Computed values

| Crystal | Space group | Case | Functional | Remark | Result | experiment |
|---|---|---|---|---|---|---|
| Mg2SiO4 | Cmc2_1 | (001) in-plane biaxial strain of +1.2% | SevenNet-l3i5 (machine-learned potential) | - | V/N 9.1 Å³ per atom | unstrained Mg2SiO4 (Pnma): volume 10.37 Å³/atom (295 K, diffraction) |
| Al5Cu3 | P-6m2 | - | BEEF-vdW | - | electronic density of states near the Fermi level (within about 0.2 eV) 0.294 states/eV per atom | - |
| LiZrHf2N | P4/mmm | - | DFT (LDA) | - | electronic density of states near the Fermi level (within about 0.2 eV) 0.550 states/eV per atom | - |
| La2PTe | P4/mmm | in the unit cell of La2AsTe | DFT (LDA) | - | calculated energy gap 0.00 eV | - |
| Sc5YSe3S3 | Cm | - | DFT (LDA) | - | calculated energy gap 0.00 eV | - |
| MgCd3Ge2O8 | R-3m | - | DFT-PBEsol | - | V/N 11.9 Å³ per atom | - |
| Cd5HgSe2Te4 | P3m1 | - | DFT-PBEsol | doubtful | lattice thermal conductivity parallel to c (300 K) 1.498 W m-1 K-1 | - |
| AlAu4Ti | Cmmm | - | TM | doubtful: it includes the strain energy of another functional's geometry | ΔE_f -0.38 eV atom⁻¹ | - |